Computed values

compound  symmetry  system  method  remark  highest zone-center phonon [cm-1]  measured
27R-SiC  R3m  +1.5% uniaxial strain along [1-100]  MACE-MPA-0 (machine-learned potential)  without LO-TO splitting  868  unstrained SiC (3C (zinc blende), F-43m): highest zone-centre phonon = 797.5 cm⁻¹ (292 K, FTIR reflectance)
MgCdSSe  P3m1, trigonal  at 8 GPa  GGA-PBEsol  without LO-TO splitting  394  -
Hg₅Se₄Te  R3m, rhombohedral  +2.4% uniaxial strain along [0001]  Stillinger-Weber (force field)  without LO-TO splitting  211  -
WC-type zirconium monotelluride  -  +1.6% biaxial strain in the (10-10) plane  r²SCAN  without LO-TO splitting  197  -